Computed values

- Fe3Co2Al3 (space group R3m), at 6 GPa: DFT-PBEsol magnetic moment 0.41 Bohr magnetons per atom
- CuAuInAlTe4 (space group I-4), ε_biax = +1.6% in the (110) plane, all other strains zero: DFT (r2SCAN) E(ε) − E(0) 5.657 meV per atom, average of the two in-plane principal stresses (tension taken as positive) 1.810 GPa
- In6P4SbAs (space group C222): rSCAN (remark: doubtful: it includes the strain energy of another functional's geometry) enthalpy of formation -0.32 eV atom⁻¹
- Cd2SeTe (space group P-4m2), +3% [100] uniaxial strain: Stillinger-Weber (force field) minimum optical phonon frequency ω_min at the Γ point (imaginary modes negative) 86.65 cm-1
- C14H4Cl6N4 (space group P-1): rVV10 (remark: doubtful) m_e* 4.31 m₀
- scandium carbide Sc2C (space group P-3m1): DFT-PBEsol V/N 17.5 A^3/atom
- Sc4Ag2ZnAl (space group R-3m): HSE03 minimum optical phonon frequency ω_min at the Γ point (imaginary modes negative) 64.39 cm-1
- lead telluride Pb2Te3 (space group C2/c): mTASK directional harmonic mean hole mass ⟨1/m_h*⟩⁻¹ 0.201 m₀
- Li2TeCl6 (space group P-31c): r2SCAN+D3(BJ) (remark: doubtful) c-axis length 11.69 Å
- Cu2CdIn2Se5 (space group Cm): DFT (LDA) (remark: doubtful: it includes the strain energy of another functional's geometry) enthalpy of formation -0.38 eV atom⁻¹
- LiCu2AgZrSe4 (space group P-42m), shear strain of +1.5% between the [001] and [100] directions: hybrid DFT (HSE06) mean nearest-neighbour (NN) spacing 2.538 Å, shortest Ag–neighbor distance in the first coordination shell 2.701 Å, largest Ag–ligand distance in the first coordination shell 2.706 Å
- 21R-SiC, -3% uniaxial deformation along [1-100], cell otherwise fixed: DFT-PBEsol mean nearest-neighbour (NN) spacing 1.855 Å, shortest Si–neighbor distance in the first coordination shell 1.854 Å, largest Si–ligand distance in the first coordination shell 1.885 Å
- lithium tin chloride LiSnCl3 (space group Pm): DFT-PBEsol (remark: without LO-TO splitting) highest-frequency Γ mode without LO–TO splitting 354 cm-1
- B2 FeSi, ε_biax = +1.5% in the (111) plane, all other strains zero: hybrid DFT (HSE06) calculated band gap 0.00 eV [experiment: unstrained FeSi (B20 cubic chiral, P213): band gap = 0.06 eV (single crystal, electrical resistivity)]
- NbIr2 (space group C2/m), on the lattice of CrIr2: DFT-PBEsol Debye temperature from elastic constants 454.3 K
- magnesium molybdenum oxide MgMoO4 (space group P4/nbm): hybrid DFT (HSE06) threshold energy for strong absorption (10 per micrometer) 4.387 eV, R(589 nm) 15.73 %, index of refraction at 589 nm 2.315, imaginary refractive index (589 nm) 0.000, index of refraction at 193 nm 2.239, imaginary refractive index (193 nm) 1.075 [experiment: MgMoO4 (C2/m): refractive index = 1.84 (powder, at 589 nm, greatest principal value, grain immersion in white light)]
- intermetallic CoAl5 (space group P4/mmm): EAM (force field) stiffness matrix element C44 38.94 GPa, Hill-averaged Poisson ratio 0.319, longitudinal sound velocity v_l (polycrystalline) 6.087 km/s, S-wave velocity of the polycrystalline material 3.137 km/s, Debye temperature from elastic constants 418.1 K
- RhTi7 (space group Fm-3m): PET-OMAD-S (machine-learned potential) minimum optical phonon frequency ω_min at the Γ point (imaginary modes negative) -79.69 cm-1
- MgZnLa2Ge2 (space group Immm): SOGGA V/N 23.0 A^3/atom
- VSCl (space group C2/m): rev-vdW-DF2 V/N 18.2 A^3/atom
- chromium oxide Cr2O3 (space group Immm), parallel (FM) spin order: HLE17 largest local magnetic moment (spin contribution) 3.008 μB [experiment: Cr2O3 (corundum, R-3c): ordered moment = 2.8 μB (for Cr, neutron diffraction)]
- intermetallic FePd2Ni (space group P2/m): PET-OMat-S (machine-learned potential) V/N 13.0 A^3/atom
- YCo2NiGa4 (space group R-3m), -1.5% uniaxial strain along [0001]: DFT (r2SCAN) near-Fermi-level density of states (DOS, window half-width ≈ 0.2 eV) 0.526 states/eV per atom, E(ε) − E(0) 1.606 meV per atom, applied uniaxial stress (σ > 0 for tension) -2.316 GPa
- zirconium nickel antimonide ZrNi2Sb (space group Fm-3m): vdW-DF-C09 near-Fermi-level density of states (DOS, window half-width ≈ 0.2 eV) 0.368 states/eV per atom, mean carrier speed at the Fermi energy 6.022 10⁵ m/s